Calculated properties

Q: What does GGA-PBEsol give for orthorhombic BaCuO2 in Cmcm, orthorhombic?
A: The volume is 16 Å³ per atom.

Q: What does r²SCAN give for orthorhombic ordered NiGe0.25Si0.75 in Pmm2, orthorhombic?
A: The volume is 12 Å³ per atom.

Q: What does MEAM (force field) give for Co3Fe2Ni in Pmm2?
A: The volume is 11 Å³ per atom.

Q: What does PET-MAD-S 1.6 (machine-learned potential) give for trigonal Zr3CN2 in P-3m1, trigonal?
A: The volume is 12 Å³ per atom.

Measurements on CdCl2 (R-3m) find a volume of 24.94 Å³/atom (diffraction).
Q: What does PET-OMat-S+D3(BJ) (machine-learned potential) give for rhombohedral CdCl2 in R-3m, rhombohedral?
A: The volume is 25 Å³ per atom.

Task: estimate the MACE-MPA-0 (machine-learned potential) result for LiSbTi2O6 in R3.
Answer: volume 12 Å³ per atom

Measurements on Si (Fd-3m) find a volume of 20.02 Å³/atom (300 K, diffraction).
Task: estimate the GGA-PBEsol result for diamond cubic Si in Fd-3m.
Answer: volume 20 Å³ per atom

Task: estimate the MACE-MPA-0 (machine-learned potential) result for monoclinic CoNiSi2 in P21, monoclinic.
Answer: volume 11 Å³ per atom

Q: What does GGA-PBE give for trigonal In8As3PSb4 in P3m1, trigonal?
A: The volume is 33 Å³ per atom.

Q: What does PET-MAD-S 1.6+D3(BJ) (machine-learned potential) give for orthorhombic In2GaAs2Sb in Imm2, orthorhombic?
A: The volume is 28 Å³ per atom.

Q: What does GGA-PBEsol give for hexagonal In2CO in P-6m2, hexagonal?
A: The volume is 15 Å³ per atom.

Q: What does PET-OMat-S (machine-learned potential) give for tetragonal ordered Hf0.5Zr0.5O2 in I41/a, tetragonal?
A: The volume is 11 Å³ per atom.

Measurements on Se (P21/c) find a volume of 28.47 Å³/atom (173 K, diffraction).
Q: What does r²SCAN give for simple cubic Se in Pm-3m?
A: The volume is 22 Å³ per atom.

Task: estimate the SevenNet-l3i5 (machine-learned potential) result for cubic Fe3NiO4 in Pm-3m, cubic.
Answer: volume 10 Å³ per atom

Experimentally, LaCuOSe (P4/nmm) has a volume of 18.19 Å³/atom (diffraction).
Q: What does MACE-MPA-0 (machine-learned potential) give for LaCuOSe in P4/nmm?
A: The volume is 18 Å³ per atom.

Q: What does PET-MAD-S 1.6 (machine-learned potential) give for hexagonal SrAlSn in P63/mmc, hexagonal?
A: The volume is 29 Å³ per atom.

Q: What does PET-OMAD-S (machine-learned potential) give for orthorhombic Ti3VCN in Imm2, orthorhombic?
A: The volume is 12 Å³ per atom.

Task: estimate the PET-OMat-S (machine-learned potential) result for tetragonal MnFe2Co in P4mm, tetragonal.
Answer: volume 11 Å³ per atom

Measurements on Ca2CuO2Br2 (I4/mmm) find a volume of 18.52 Å³/atom (diffraction).
Q: What does PBE+D3(BJ) give for tetragonal Ca2CuO2Br2 in I4/mmm, tetragonal?
A: The volume is 18 Å³ per atom.

Measurements on Cs2PdC2 (P-3m1) find a volume of 29.02 Å³/atom (diffraction).
Q: What does GGA-PBE give for Cs2PdC2 in P-3m1?
A: The volume is 30 Å³ per atom.

Task: estimate the MACE-MPA-0 (machine-learned potential) result for orthorhombic OsPtO4 in Cmmm, orthorhombic.
Answer: volume 11 Å³ per atom

In experiments on LaAg2In (Fm-3m), the volume is 22.90 Å³/atom (diffraction).
Task: estimate the GGA-PBE result for LaAg2In in Fm-3m.
Answer: volume 24 Å³ per atom

Q: What does r²SCAN give for cubic ordered Mg0.75Cd0.25S in Pm-3m, cubic?
A: The volume is 18 Å³ per atom.

Experiment gives LaAlO3 (Pm-3m) a volume of 11.11 Å³/atom (diffraction).
Q: What does MACE-MPA-0 (machine-learned potential) give for LaAlO3 in I4/mcm?
A: The volume is 11 Å³ per atom.